Simulation summary

1. ZrSe2 (zirconium(IV) selenide) (space group C2/m, #12): DFT-PBEsol elastic Debye temperature 314.4 K
2. Au5Ag7 (space group Pmm2, #25): DFT-PBEsol density of states within about 0.4 eV of the Fermi level 0.272 states/eV per atom
3. Fe14AlSi (space group P4/mmm, #123), chromium at the iron position (site 3 of 5), 1 of 28 replaced: DFT-r2SCAN (remark: doubtful) lattice constant a 5.785 Å, lattice constant c 5.638 Å, mean distance from the doped site to its 8 nearest neighbours 2.513 Å, change in volume per atom 0.696 %
4. Hf4CrN3 (space group P63/mmc): PBEsol+DMFT largest lasting moment of a d shell in the paramagnet 3.236 μB, largest instantaneous moment of a d shell 3.591 μB
5. Ta8Rh (space group I4/mmm, #139): DFT (LDA) density of states within about 0.4 eV of the Fermi level 0.915 states/eV per atom
6. WReSe4 (space group Pmmn, #59), atomically thin sheet, number of layers: 1: DFT (LDA) density of states within about 0.2 eV of the Fermi level 0.426 states/eV per atom
7. AuRhGeSe4 (space group Imma, #74): MACE-MPA-0 (machine-learned potential) shear modulus (Hill average) 19.07 GPa, Young's modulus (Hill average) 52.58 GPa, highest zone-centre vibration of the computed cell 209.8 cm⁻¹, Poisson's ratio (Hill average) 0.378, longitudinal speed of sound in a polycrystal 3.645 km/s, transverse speed of sound in a polycrystal 1.612 km/s
8. Pt5S3Se5Te2 (space group P3m1): optPBE-vdW formation energy -0.4 eV per atom
9. Pt2Cu3Zn3 (space group Pmmm, #47), neutral vacancy on the zinc sublattice (site 1 of 3), 32-atom simulation cell, with respect to the elemental phases: PET-OMat-S (machine-learned potential) formation energy 1.6 eV
10. MnCrFe4Pt2Pd4 (space group P-1, #2): DFT-PBEsol mean distance from Cr to its 12 nearest neighbours 2.688 Å
11. SrNbIr (space group P4/nmm, #129): vdW-DF-cx density of states within about 0.4 eV of the Fermi level 0.810 states/eV per atom
12. Nb2Al3(100) surface (space group C2/m, #12), d_slab = 10.4 Å: DFT-PBEsol surface energy 2.0 J/m²
13. Ag3Hg2In3Te4Se4 (space group P2, #3): r²SCAN+D4 formation energy -0.4 eV per atom
14. La3Ga3Ge (space group Imm2, #44), neutral vacancy on the gallium sublattice (next to 2 Ga), 35 atoms per supercell: DFT-PBEsol density of states within about 0.4 eV of the Fermi level 0.832 states/eV per atom
15. CV2 (space group P-3m1, #164), silver at the vanadium position, 1 of 18 replaced: DFT-r2SCAN substitution energy 3.7 eV
16. Cr2As(100) surface (space group P4/nmm, #129), d_slab = 10.5 Å: MS0 (remark: doubtful: it includes the strain energy of another functional's geometry) surface energy 1.6 J/m²
17. perovskite YGaO3, germanium at the gallium position, 1 of 8 replaced: N12 theoretical widest gap near the Fermi level 3.419 eV, theoretical gap between filled and empty levels 0.000 eV
18. BaMn2Bi2 (space group I4/mmm, #139): r²SCAN+rVV10 (remark: not the ground state) density of states within about 0.4 eV of the Fermi level 0.537 states/eV per atom, spin polarisation near the Fermi level -43.97 %, largest spin moment on one atom 4.514 μB; vs experimental value: ordered moment 3.83 μB (ThCr2Si2-type, single crystal, for Mn, 4 K, single-crystal neutron diffraction)
19. Pd2AuZn (space group P4/mmm, #123): BEEF-vdW density of states within about 0.4 eV of the Fermi level 0.262 states/eV per atom
20. TiNi2Al (space group P63/mmc), neutral Ti-on-Ni antisite, 32-atom cell, from the pure elements: DFT-PBEsol formation energy 2.1 eV
21. Fe2PtPdNi2 (space group P4/mmm): PBEsol+DMFT largest lasting moment of a d shell in the paramagnet 2.632 μB, largest instantaneous moment of a d shell 2.830 μB
22. In7P5As2 (space group I-4m2), Pb substituting for In (site 2 of 4), 1 in 14: DFT-PBEsol (remark: doubtful) substitution energy 1.2 eV
23. ZrTiN(001) surface (space group C2/m, #12), d_slab = 19.7 Å: r²SCAN+SOC density of states within about 0.2 eV of the Fermi level 0.794 states/eV per atom
24. CoPtCu2 (space group P4mm, #99): HISS magnetic moment 0.6 μB per atom
25. Sn4GeTe5 (space group C2/m, #12), neutral interstitial oxygen, 30-atom simulation cell, with respect to the elemental phases: DFT-HSE06 (remark: doubtful: it includes the strain energy of another functional's geometry) formation energy -0.6 eV
26. Tl2PtCl4Br2 (space group I4/mmm, #139), antimony at the platinum position, 1 of 4 replaced: DFT-PBEsol substitution energy -0.7 eV
27. CuAlSeTe (space group Cc, #9): DFT-HSE06 theoretical widest gap near the Fermi level 2.168 eV, theoretical gap between filled and empty levels 2.168 eV
28. Ta4WMo5 (space group P4/mmm): DFT-PBEsol (remark: without LO-TO splitting) highest zone-center phonon 258 cm⁻¹
29. Ca2MnBiO6(010) surface (space group C2/m, #12), d_slab = 8.3 Å: DFT-HSE06 (remark: not the ground state; doubtful: it includes the strain energy of another functional's geometry) surface energy 1.1 J/m²
30. FeCo3PtNi3 (space group R-3m, #166), neutral vacancy on the iron sublattice, 32 atoms per supercell: DFT-r2SCAN density of states within about 0.4 eV of the Fermi level 0.933 states/eV per atom, spin polarisation near the Fermi level -70.55 %, largest spin moment on one atom 3.085 μB
31. PbO (space group Pnma), sheet, 4 layers: DFT-HSE06 theoretical band gap 2.7 eV; vs experimental value: bulk PbO (tetragonal alpha-PbO, P4/nmm): band gap 1.9 eV (optical measurement)
32. Ti8Zn(110) surface (space group I4/mmm, #139), d_slab = 12.2 Å: PET-OMat-S (machine-learned potential) surface energy 1.7 J/m²